Simulation summary

crystal & space group & system & functional & remark & highest optical phonon frequency at Γ [cm⁻¹] & observed \\
\hline
Sn$_{2}$GeGa & Cm & - & PET-MAD-S 1.6 (machine-learned potential) & without LO-TO splitting & 166 & - \\
Ga$_{4}$PN$_{3}$ & P-43m & under an applied pressure of 15 GPa & DFT (LDA) & without LO-TO splitting & 635 & - \\
CdCaAsBr & P-6m2 & - & DFT (PBE) & without LO-TO splitting & 211 & - \\
In$_{2}$PAs & P-4m2 & (100) in-plane biaxial strain of +2%, no out-of-plane cell relaxation & DFT (LDA) & without LO-TO splitting & 287 & - \\
BiPb & Fm-3m & - & PET-OMat-S (machine-learned potential) & without LO-TO splitting & 59 & - \\
Cu$_{2}$BrI & Pmc2$_{1}$ & - & GFN1-xTB (tight binding) & without LO-TO splitting & 191 & - \\
Zn$_{2}$SeTe & R3m & +1.5% equibiaxial strain in (0001) & DFT (r2SCAN) & without LO-TO splitting & 208 & - \\
Ni$_{3}$Mg$_{2}$O$_{8}$ & P6$_{3}$mc & - & DFT (PBEsol) & without LO-TO splitting & 726 & - \\
NiSi2 & Fm-3m & -1.2% uniaxial strain along [001] & GFN1-xTB (tight binding) & without LO-TO splitting & 204 & - \\
CrNbN & P4/nmm & -1.5% equibiaxial strain in (001) & PET-MAD-S 1.6 (machine-learned potential) & without LO-TO splitting & 630 & - \\
AlGa$_{5}$N$_{6}$ & R3 & - & MACE-MPA-0 (machine-learned potential) & without LO-TO splitting & 671 & - \\
PdIr$_{2}$ & I4/mmm & -0.8% equibiaxial strain in (001) & DFT (PBEsol) & without LO-TO splitting & 196 & - \\
Cs2GeSnBr2Cl4 & I4/mmm & - & rev-vdW-DF2 & without LO-TO splitting & 232 & - \\
zincblende zinc sulphide & - & (001) in-plane biaxial strain of +2%, no out-of-plane cell relaxation & DFT (LDA) & without LO-TO splitting & 273 & unstrained ZnS (F-43m): highest zone-centre phonon 278 cm⁻¹ (at 16 K, by Raman scattering) \\
Cu$_{3}$IrNb$_{4}$ & P4/mmm & - & RPBE & without LO-TO splitting & 258 & - \\
Al$_{2}$TeSe & - & sheet & DFT (PBEsol) & without LO-TO splitting & 442 & - \\